Computed values

We ran r²SCAN+D3(BJ) on MgSnO2 [Pm] and found that its lattice constant a is 6.172 Å, its lattice constant b is 3.996 Å and its lattice constant c is 8.325 Å.
We ran r²SCAN on H2 Li1 N1 [#5] and found that its lattice constant a is 6.947 Å, its lattice constant b is 10.22 Å and its lattice constant c is 4.912 Å.
We ran GGA-PBEsol on Mg3Cd2Zn3Se8 [Cmm2] and found that its lattice constant a is 8.269 Å, its lattice constant b is 8.271 Å and its lattice constant c is 11.77 Å.
We ran GGA-PBE on WC-type niobium nitride and found that its lattice constant a is 2.961 Å, its lattice constant c is 2.883 Å, its density is 8.110 g/cm³, its mean distance to the nearest neighbour is 2.236 Å and its mean distance from Nb to its 6 nearest neighbours is 2.236 Å. In experiments on it, a = 2.94, c = 2.79 Å (diffraction). In experiments on NbN (δ, cubic, B1 (rock-salt), Fm-3m), the density is 8.2 g/cm³ (directly measured density).